Crystal & Symmetry & System & Method & Remark & Result & experiment \\
\hline
Ac₂MnO₄ & P4₂/ncm, no. 138 & element: O & harmonic phonons (r²SCAN+U, with PBEsol+U's Born charges) & - & RMS displacement of O along one axis at 0 K (r2SCAN+U) 0.0655 angstrom; RMS displacement of O along one axis at 298 K (r2SCAN+U) 0.109 angstrom & - \\
Mn₃Co₄As₄ & R3m, no. 160 & - & r²SCAN & - & V/N 15.1 A^3/atom & - \\
Zr₃NbBe₂B₆ & P6/mmm, no. 191 & - & r²SCAN & - & density ρ 5.87 g/cm^3; E_compound − E_competing phases 26 meV per atom; cohesive energy per atom 6.55 eV/atom; density of states at the Fermi level 0.18 per eV per atom & - \\
AlIrTeO₆ & P4₂nm, no. 102 & temperature: 300 & r²SCAN & - & largest eigenvalue of κ_lat (r2SCAN, phonon BTE, T = 300 K) 33.82 W/(m K); mean κ_lat at room temperature with no phonon–isotope scattering (r2SCAN phonon BTE) 30.49 W/(m K); r2SCAN BTE 4ph share of heat-carrying phonon scattering at room temperature 3.2 %; phonon mean free path at 50% cumulative lattice thermal conductivity at room temperature (BTE, r2SCAN) 105.1 nm; lattice contribution to the thermal conductivity along a at room temperature (Boltzmann transport, r2SCAN functional) 27.97 W/(m K); κ_L along b at room temperature (r2SCAN, phonon BTE) 27.97 W/(m K) & - \\
pyrite CuS₂ & - & - & r²SCAN & - & ρ(300 K) for 8 nm × 8 nm wire from r2SCAN 43.2 uOhm cm & - \\
SrTa₂N₄ & P2₁, no. 4 & - & HSE06 & - & static dielectric constant ε_0 12.6 & - \\
SrC₆F & P3̄m1, no. 164 & - & r²SCAN & - & density ρ 3.28 g/cm^3; E_compound − E_competing phases 37 meV per atom; cohesive energy per atom 6.84 eV/atom; density of states at the Fermi level 0.18 per eV per atom & - \\
NaCd₁₄In & Amm2, no. 38 & - & r²SCAN & - & magnetization M 0.00 μB per atom & - \\
AgNbO₃ & R3c, no. 161 & - & r²SCAN & - & V/N 12.3 A^3/atom & AgNbO3 (Pbcm): volume 12.15 Å³/atom (292 K, diffraction) \\
Ca2(O2)Cl2 & C2/m & - & r²SCAN+rVV10 & - & G 15 GPa; Young's modulus E 37 GPa & - \\
HfTiO4 & P21/c & - & r²SCAN & - & static dielectric constant ε_0 29.6 & HfTiO4 (Pbcn): static permittivity 33.3 (ceramic, quenched (high) form) \\
murdochite-type PbCu₆O₈ & - & temperature: 300, grain: 50 & r²SCAN+U & - & four-phonon scattering fraction for heat-carrying modes at room temperature from the Boltzmann transport equation with r2SCAN+U 4.0 %; Λ_50 (r2SCAN+U phonon BTE, 300 K) 116.3 nm; ratio of polycrystalline (50 nm grains) to single-crystal lattice thermal conductivity at room temperature in r2SCAN+U 37 % & - \\
Sn₅GeSi₂ & I4̄, no. 82 & - & HSE06 & - & calculated E_g (direct) 0.34 eV & - \\
NiFe2AlTe2 & P63/mmc & - & r²SCAN & - & magnetization M 0.00 μB per atom & - \\
Dy₃ZrNi₄B₁₆ & I4̄m2, no. 119 & - & r²SCAN & 4f moments left out & magnetization M 0.00 μB per atom & - \\
Pb₄Bi₃ & P6₃/m, no. 176 & (112̄0) face & r²SCAN+rVV10 & - & specific surface energy 0.44 J/m2 & - \\